We ran DFT-LDA on CsCl-type AlIr and found that its polycrystalline shear modulus in the Voigt-Reuss-Hill approximation is 102.2 GPa, its Young's modulus E in the Hill approximation is 271.2 GPa, its c11 is 344.9 GPa, its c12 is 218.2 GPa, its c44 is 140.9 GPa and its Poisson's ratio (Voigt–Reuss–Hill average) is 0.327.
We ran PET-OMAD-S (machine-learned potential) on Hg2ZnTe3 [I-4m2] and found that its polycrystalline shear modulus in the Voigt-Reuss-Hill approximation is 14.86 GPa, its Young's modulus E in the Hill approximation is 40.00 GPa, its c11 is 66.52 GPa, its c12 is 24.45 GPa, its c13 is 37.64 GPa and its c33 is 56.46 GPa.
We ran SevenNet-l3i5+D3(BJ) (machine-learned potential) on rock-salt SrO and found that its polycrystalline shear modulus in the Voigt-Reuss-Hill approximation is 57.48 GPa, its Young's modulus E in the Hill approximation is 141.1 GPa, its c11 is 178.7 GPa, its c12 is 40.04 GPa, its c44 is 50.69 GPa and its Poisson's ratio (Voigt–Reuss–Hill average) is 0.227. As measured, SrO (Fm-3m) has a shear modulus of 59 GPa (cubic, 293 K, polycrystal average from single-crystal data), a Young's modulus of 142.3 GPa (300 K, Hill average of single-crystal elastic constants), a C11 of 170 GPa (298 K), a C12 of 43.5 GPa (rock salt, single crystal), a C44 of 59 GPa (cubic, single crystal, 300 K) and a Poisson's ratio of 0.21 (cubic, 293 K, polycrystal average from single-crystal data).
When FeNbAs [F-43m] is calculated with PET-OMAD-S (machine-learned potential), the polycrystalline shear modulus in the Voigt-Reuss-Hill approximation is 80.77 GPa, the Young's modulus E in the Hill approximation is 210.1 GPa, the c11 is 295.1 GPa, the c12 is 115.9 GPa, the c44 is 75.34 GPa and the maximum zone-centre vibrational frequency of the computational cell is 308.8 1/cm.
We ran MACE-MPA-0 (machine-learned potential) on RbCsO6Br2 [R3m] (remark: doubtful: it relaxed to a cell whose proportions differ from the given one's by over 8%) and found that its polycrystalline shear modulus in the Voigt-Reuss-Hill approximation is 7.92 GPa, its Young's modulus E in the Hill approximation is 20.09 GPa, its c11 is 31.64 GPa, its c12 is 12.09 GPa, its c13 is 10.42 GPa and its c33 is 13.87 GPa.
When α-MgH2 [P42/mnm] is calculated with PET-OMAD-S (machine-learned potential), the polycrystalline shear modulus in the Voigt-Reuss-Hill approximation is 30.36 GPa, the Young's modulus E in the Hill approximation is 76.58 GPa, the c11 is 70.96 GPa, the c12 is 44.65 GPa, the c13 is 33.29 GPa and the c33 is 124.4 GPa.
When ordered Zr0.5Hf0.5N [R-3m] (cell parameters taken from ZrTiN2) is calculated with PET-OMAD-S (machine-learned potential), the polycrystalline shear modulus in the Voigt-Reuss-Hill approximation is 188.9 GPa, the Young's modulus E in the Hill approximation is 486.6 GPa, the c11 is 621.4 GPa, the c12 is 224.1 GPa, the c13 is 307.6 GPa and the c33 is 527.9 GPa.
We ran DFT-LDA on Mg2BaSb2 [P-3m1] (cell parameters taken from BaMg2Bi2) and found that its polycrystalline shear modulus in the Voigt-Reuss-Hill approximation is 25.07 GPa, its Young's modulus E in the Hill approximation is 60.19 GPa, its c11 is 67.47 GPa, its c12 is 16.80 GPa and its c13 is 17.52 GPa.
We ran PET-OMAD-S (machine-learned potential) on defect chalcopyrite In2CdTe4 and found that its polycrystalline shear modulus in the Voigt-Reuss-Hill approximation is 13.63 GPa, its Young's modulus E in the Hill approximation is 34.54 GPa, its c11 is 35.45 GPa, its c12 is 18.37 GPa, its c13 is 19.86 GPa and its c33 is 35.71 GPa.
When cubic GaAs (-1.5% axial strain in the [110] direction) is calculated with GGA-PBEsol, the polycrystalline shear modulus in the Voigt-Reuss-Hill approximation is 43.26 GPa, the Young's modulus E in the Hill approximation is 108.2 GPa, the energy relative to the unstrained structure is 1.984 meV per atom, the Poisson's ratio (Voigt–Reuss–Hill average) is 0.250 and the polycrystalline longitudinal sound velocity is 4.935 km s⁻¹. As measured, unstrained GaAs (F-43m) has a Young's modulus of 116 GPa, a Poisson's ratio of 0.24 and a longitudinal speed of sound of 5.09 km/s (298 K). As measured, unstrained GaAs (zincblende, F-43m) has a shear modulus of 48.8 GPa (isotropic polycrystal average).
When zinc-blende AlAs [F-43m] (under biaxial strain of -0.75% in the (001) plane) is calculated with GGA-PBEsol, the polycrystalline shear modulus in the Voigt-Reuss-Hill approximation is 39.82 GPa, the Young's modulus E in the Hill approximation is 101.4 GPa, the energy relative to the unstrained structure is 0.893 meV per atom, the mean biaxial stress (tension positive) is -0.835 GPa and the Poisson's ratio (Voigt–Reuss–Hill average) is 0.273. As measured, unstrained AlAs (F-43m) has a shear modulus of 44 GPa and a Young's modulus of 116 GPa. As measured, unstrained AlAs (zincblende, F-43m) has a Poisson's ratio of 0.3.
We ran GGA-PBEsol on Ge-I (under 6 GPa pressure) and found that its polycrystalline shear modulus in the Voigt-Reuss-Hill approximation is 53.08 GPa, its Young's modulus E in the Hill approximation is 134.3 GPa, its c11 is 145.1 GPa, its c12 is 70.29 GPa and its c44 is 67.10 GPa. In the lab, Ge (Fd-3m) shows a shear modulus of 54.5 GPa (isotropic aggregate from single-crystal data) and a C44 of 67.1 GPa (at room temperature, by ultrasonic waves, on a single crystal). In the lab, Ge (Fd-3m) at ambient pressure shows a Young's modulus of 129 GPa and a C12 of 48 GPa (single crystal, 300 K). In the lab, Ge (diamond, Fd-3m) at ambient pressure shows a C11 of 124 GPa (298 K, ultrasound).
We ran GGA-PBEsol on BGaP2 [P-4m2] and found that its polycrystalline shear modulus in the Voigt-Reuss-Hill approximation is 83.97 GPa, its Young's modulus E in the Hill approximation is 203.3 GPa, its c11 is 234.4 GPa, its c12 is 34.89 GPa and its c13 is 72.45 GPa.
We ran PET-OMAD-S (machine-learned potential) on PbSnSe2 [R-3m] and found that its polycrystalline shear modulus in the Voigt-Reuss-Hill approximation is 22.23 GPa, its Young's modulus E in the Hill approximation is 57.52 GPa, its c11 is 75.88 GPa, its c12 is 23.53 GPa, its c13 is 39.68 GPa and its c33 is 60.06 GPa.
We ran DFT-LDA on B3As2Sb [I-4m2] and found that its polycrystalline shear modulus in the Voigt-Reuss-Hill approximation is 116.7 GPa, its Young's modulus E in the Hill approximation is 269.1 GPa, its c11 is 297.0 GPa, its c12 is 22.51 GPa and its c13 is 67.48 GPa.
We ran PET-OMAD-S (machine-learned potential) on ordered Si0.125Ge0.875 [P-43m] and found that its polycrystalline shear modulus in the Voigt-Reuss-Hill approximation is 40.80 GPa, its Young's modulus E in the Hill approximation is 101.8 GPa, its maximum zone-centre vibrational frequency of the computational cell is 370.4 1/cm, its ΔE_mix vs. Fd-3m Ge and Fd-3m Si is 5.315 meV per atom, its Poisson's ratio (Voigt–Reuss–Hill average) is 0.247 and its estimated Vickers hardness (empirical correlation) is 6.161 GPa.
We ran GGA-PBEsol on rock-salt KCl [Fm-3m] and found that its polycrystalline shear modulus in the Voigt-Reuss-Hill approximation is 10.02 GPa, its Young's modulus E in the Hill approximation is 25.49 GPa, its c11 is 43.55 GPa, its c12 is 6.17 GPa and its c44 is 6.42 GPa. In the lab, KCl (Fm-3m) shows a shear modulus of 9.6 GPa (polycrystal, 298 K), a Young's modulus of 23 GPa (polycrystal, 298 K), a C11 of 40.78 GPa, a C12 of 6.6 GPa (rocksalt) and a C44 of 6.31 GPa (NaCl type, single crystal, 298 K, adiabatic).
We ran PET-OMAD-S (machine-learned potential) on LaLuV2O8 [I-4m2] and found that its polycrystalline shear modulus in the Voigt-Reuss-Hill approximation is 41.91 GPa, its Young's modulus E in the Hill approximation is 110.1 GPa, its maximum zone-centre vibrational frequency of the computational cell is 865.6 1/cm, its ΔH_mix relative to LuVO4 (I41/amd) and LaVO4 (I41/amd) is 25.82 meV per atom, its Poisson's ratio (Voigt–Reuss–Hill average) is 0.313 and its polycrystalline longitudinal sound velocity is 5.395 km s⁻¹.
When ordered Mg0.75Zn0.25O [I4/mmm] (under biaxial strain of +2.4% in the (001) plane) is calculated with GGA-PBEsol, the polycrystalline shear modulus in the Voigt-Reuss-Hill approximation is 98.58 GPa, the Young's modulus E in the Hill approximation is 240.8 GPa, the c11 is 211.7 GPa, the c12 is 84.29 GPa and the c13 is 106.0 GPa.
We ran MACE-MPA-0 (machine-learned potential) on antiperovskite InLa3N [Pm-3m] and found that its polycrystalline shear modulus in the Voigt-Reuss-Hill approximation is 32.80 GPa, its Young's modulus E in the Hill approximation is 83.87 GPa, its c11 is 105.4 GPa, its c12 is 42.03 GPa, its c44 is 33.57 GPa and its Poisson's ratio (Voigt–Reuss–Hill average) is 0.279.
We ran GGA-PBEsol on ScInN2 [P3m1] (-3% biaxial strain in the (0001) plane) and found that its polycrystalline shear modulus in the Voigt-Reuss-Hill approximation is 45.20 GPa, its Young's modulus E in the Hill approximation is 124.0 GPa, its c11 is 241.8 GPa, its c12 is 140.3 GPa and its c13 is 116.7 GPa.
We ran PET-OMAD-S (machine-learned potential) on defect chalcopyrite Ga2ZnSe4 and found that its polycrystalline shear modulus in the Voigt-Reuss-Hill approximation is 26.92 GPa, its Young's modulus E in the Hill approximation is 66.20 GPa, its c11 is 60.56 GPa, its c12 is 27.44 GPa, its c13 is 30.66 GPa and its c33 is 69.91 GPa.
We ran GGA-PBEsol on cristobalite-type BAsO4 [I-4] and found that its polycrystalline shear modulus in the Voigt-Reuss-Hill approximation is 40.98 GPa, its Young's modulus E in the Hill approximation is 97.43 GPa, its c11 is 113.3 GPa, its c12 is -11.91 GPa and its c13 is 44.62 GPa.
We ran DFT-LDA on Pb2SnLa [P4/mmm] and found that its polycrystalline shear modulus in the Voigt-Reuss-Hill approximation is 28.81 GPa, its Young's modulus E in the Hill approximation is 74.98 GPa, its maximum zone-centre vibrational frequency of the computational cell is 133.1 1/cm, its ΔH_mix relative to LaPb3 (Pm-3m) and LaSn3 (Pm-3m) is 5.901 meV per atom, its Poisson's ratio (Voigt–Reuss–Hill average) is 0.301 and its polycrystalline longitudinal sound velocity is 3.155 km s⁻¹.